At the r2SCAN level, RbCl2F in P4/mmm (+1% uniaxial strain along [100]) shows a minimum optical phonon frequency ω_min at the Γ point (imaginary modes negative) of 57.45 1/cm.
According to PBEsol, BeZnS2 in Pmn21 (remark: without LO-TO splitting) has a highest optical phonon frequency at Γ of 588 1/cm.
According to PBEsol, NbMnFe in #74 has an average volume per atom of 12.5 Å^3/atom.
At the PET-OMat-S (machine-learned potential) level, Pb2CrSbO6 in #12 shows an average volume per atom of 13.0 Å^3/atom.
At the r2SCAN level, AlRuGa in Cmcm (on the lattice of MgRuGa) shows a mean nearest-neighbour distance of 2.570 Å and a mean distance d_avg of the 14 nearest atoms from the Al site of 2.925 Å.
According to mBEEF, AuAg in #187 has a density of states within about 0.2 eV of the Fermi energy of 0.227 states/eV per atom and a mean Fermi velocity ⟨v_F⟩ of 12.44 10⁵ m/s.
According to r2SCAN, Ta2CrMn2Re in C2/m (remark: doubtful) has a volumetric mass density of 13.57 g/cm3, a mean nearest-neighbour distance of 2.588 Å, a lattice parameter along the a axis of 8.429 Å, a cell parameter along the b axis of 5.013 Å, a c of 4.914 Å and a conventional-cell β of 123.2 degrees.
According to HSE06+D3, SO2 in #19 (remark: doubtful: two programs disagree under rVV10) has an average volume per atom of 18.8 Å^3/atom. In experiments on SO2 (Aea2), the volume is 18.45 Å³/atom (143 K, diffraction).
According to r2SCAN, rhombohedral Ni3C (+1% equibiaxial strain in (10-10)) has a density of states within about 0.2 eV of the Fermi energy of 0.629 states/eV per atom, an energy relative to the unstrained structure of 1.520 meV atom⁻¹ and a mean in-plane stress (negative in compression) of 2.539 GPa.
According to PBEsol, KLiGeCl6 in #216 has a minimum optical phonon frequency ω_min at the Γ point (imaginary modes negative) of -182.0 1/cm.
According to PBEsol, AlPdNiIn in F-43m has a computed bandgap energy of 0.00 eV.
According to PBEsol, HfTiC2 in Pmmn (on the lattice of HfZrC2) has a density of states within about 0.2 eV of the Fermi energy of 0.160 states/eV per atom.
According to WC, NaCaLaBr6 in #143 has a formation energy per atom of -2.06 eV/atom.
At the HSE12 level, BaAu2Ga2 in #139 (+1.5% uniaxial deformation along [001]) shows a computed bandgap energy of 0.00 eV.
According to LDA, Ti3WSSe7 in #6 (remark: doubtful: it includes the strain energy of another functional's geometry) has a formation energy per atom of -0.91 eV/atom.
According to PBEsol, KPtF6 in #148 has a formation energy per atom of -1.76 eV/atom.
According to HSE06, Na2CuSiS2Se2 in #42 has a density of states within about 0.2 eV of the Fermi energy of 0.203 states/eV per atom.
According to r2SCAN, GaAlP2 in P-4m2 (-1.6% biaxial strain in the (110) plane) has a minimum optical phonon frequency ω_min at the Γ point (imaginary modes negative) of 104.6 1/cm, an average κ_L at 300 K of 48.82 W/(m·K), a κ_ph(300 K) perpendicular to the c axis of 55.44 W/(m·K), a κ_ph ∥ c at 300 K of 35.58 W/(m·K) and an isotropic average of the lattice thermal conductivity tensor at 300 K in the absence of isotopic disorder of 50.32 W/(m·K).
According to r2SCAN, CsRbK2I4 in #10 (1 GPa) has a distance from Cs to its farthest first-shell neighbor of 3.722 Å and a volumetric strain of -7.149 %.
According to DSH, CsRbLi2I4 in #44 (+1% equibiaxial strain in (100)) has a computed lowest direct bandgap of 6.353 eV.
At the PBEsol level, Hf2NbAg in #123 shows a second-order elastic constant C13 of 109.1 GPa, a second-order elastic constant C33 of 139.1 GPa, a second-order elastic constant C44 of 72.39 GPa, an unscreened plasma energy averaged over polarisation directions of 4.973 eV, a Drude ħω_p (ab-plane component) of 5.251 eV and a c-axis unscreened plasma energy of 4.364 eV.
According to r2SCAN, LuZnPO in R-3m has a formation energy per atom of -2.03 eV/atom.
At the PBEsol level, La2Se3S in #44 shows an average volume per atom of 27.7 Å^3/atom.
At the r2SCAN level, TaNb2Pt3Al6 in #65 shows a volumetric mass density of 9.943 g/cm3, a mean nearest-neighbour distance of 2.698 Å, a lattice parameter along the a axis of 4.102 Å, a cell parameter along the b axis of 12.26 Å, a c of 7.398 Å and an avg. distance from Nb to its 12 NNs of 2.885 Å.